Computed values

Task: estimate the r²SCAN+rVV10 result for Sr₂Ag₂PSb (space group P-6m2).
Answer: calculated bandgap energy 0.00 eV

Q: What does MS1 give for Pt2NiSi (space group Fmmm) (on the lattice of Pt2NiGe)?
A: The calculated bandgap energy is 0.00 eV.

Task: estimate the DFT-HSE06 result for RbNaPb₂Bi₂ (space group P3m1) (at the lattice parameters of RbNaPb₂Sb₂) (remark: doubtful: the gap is so narrow that the bands may be crossed or inverted).
Answer: calculated bandgap energy 0.14 eV

Q: What does SCAN give for CsSn₂Br₅ (space group I4/mcm) (uniaxially strained by +3% along [110])?
A: The calculated bandgap energy is 2.61 eV.
In experiments on unstrained CsSn2Br5 (I4/mcm), the optical gap is 3.3 eV (powder, diffuse reflectance).

Q: What does HSE03 give for Y₅Ti₃N₈ (space group I4/mmm) (C2/m ordering, 58% unlike pairs)?
A: The calculated bandgap energy is 0.00 eV.

Q: What does BLYP give for KInBa2Br6 (space group R3)?
A: The calculated bandgap energy is 3.91 eV.

Q: What does PBEsol+DMFT give for MoAu2 (space group Immm)?
A: The calculated bandgap energy is 0.00 eV.

Q: What does GLLB-SC give for B4P3As (space group I-42m)?
A: The calculated bandgap energy is 1.75 eV.

Task: estimate the WC result for CdZn₃Se₃Te (space group R3m) (at the lattice parameters of MgZn₃Se₃Te).
Answer: calculated bandgap energy 0.45 eV

Q: What does DFT-r2SCAN give for Nb7Co (space group Pm-3)?
A: The calculated bandgap energy is 0.00 eV.

Task: estimate the HSE06+D3(BJ) result for TiZrS₂Se₂ (space group C2/m) (at the lattice parameters of HfZrS₂Se₂).
Answer: calculated bandgap energy 0.82 eV

Task: estimate the DFT-PBEsol result for Fe₂Pt₇ (space group P-31m) (uniaxially strained by +1% along [0001]).
Answer: calculated bandgap energy 0.00 eV

Q: What does DFT-PBEsol give for Mg₂Si (space group Pnma) (uniaxially strained by -1.6% along [001])?
A: The calculated bandgap energy is 0.00 eV.
As measured, unstrained Mg2Si (antifluorite, Fm-3m) has a band gap of 0.77 eV (0 K, indirect).

Q: What does r²SCAN+D3(BJ) give for Hf2TaTe6 (space group C2/m)?
A: The calculated bandgap energy is 0.00 eV.

Task: estimate the MGGAC result for InTa₃Bi₅ (space group P6/mmm) (biaxial ε∥ = -3%, (10-10) plane).
Answer: calculated bandgap energy 0.00 eV

Task: estimate the GW (G0W0 from r²SCAN) result for Sr₂Pb₄O₄BrCl₃ (space group P1) ((001) in-plane biaxial strain of -3%, no out-of-plane cell relaxation).
Answer: calculated bandgap energy 3.28 eV

Q: What does GW (G0W0 from PBE) give for C₂N₂S (space group Pbca) ((100) in-plane biaxial strain of +3%, no out-of-plane cell relaxation)?
A: The calculated bandgap energy is 7.00 eV.

Task: estimate the LAK result for V₃Zn (space group Pm-3m).
Answer: calculated bandgap energy 0.00 eV

Q: What does DFT-HSE06 give for Pt₂CoAl₂ (space group I4/mmm) (at the lattice parameters of Ru₂CoAl₂)?
A: The calculated bandgap energy is 0.00 eV.

Q: What does HSE06+D3 give for PS₃F (space group Pc) ((100) in-plane biaxial strain of +3.6%, no out-of-plane cell relaxation)?
A: The calculated bandgap energy is 3.46 eV.

Task: estimate the r²SCAN-L result for Hg₂Cd₂S₃Te (space group P4mm).
Answer: calculated bandgap energy 0.00 eV

Task: estimate the DFT-HSE06 result for CdHgSSe (space group Pmm2).
Answer: calculated bandgap energy 0.90 eV

Q: What does PBEsol+DMFT give for VMnCoPd (space group Pmmm)?
A: The calculated bandgap energy is 0.00 eV.

Task: estimate the r²SCANh result for Cu₂HgGeTe₄ (space group Fmm2).
Answer: calculated bandgap energy 0.31 eV

Q: What does DFT-HSE06 give for BaCrSe₃ (space group Pm-3m) (at the lattice parameters of BaMoSe₃)?
A: The calculated bandgap energy is 0.00 eV.

Q: What does rVV10 give for C₆H₂Br₂N₂O (space group P2₁2₁2₁) (under 2 GPa pressure)?
A: The calculated bandgap energy is 1.61 eV.

Task: estimate the DFT-HSE06 result for BaAg₂GeSSe₃ (space group Cm) (uniaxially strained by -2.25% along [100]).
Answer: calculated bandgap energy 1.06 eV

Task: estimate the TASK result for Al₃SbO₇ (space group R3m).
Answer: calculated bandgap energy 3.46 eV

Task: estimate the DFT-PBEsol result for MnFe₃ (space group Pmmn).
Answer: calculated bandgap energy 0.00 eV

Q: What does DFT-r2SCAN give for La3Ru2Ge3 (space group C2/m) (on the lattice of La3Ru2Sn3)?
A: The calculated bandgap energy is 0.00 eV.

Task: estimate the DFT-PBEsol result for Mg₈SSe₇ (space group P3m1) (biaxial ε∥ = -4.5%, (0001) plane).
Answer: calculated bandgap energy 2.43 eV

Task: estimate the HSE06+D3 result for C₁₈H₁₂P₄ (space group P-1) (under 3 GPa pressure).
Answer: calculated bandgap energy 0.73 eV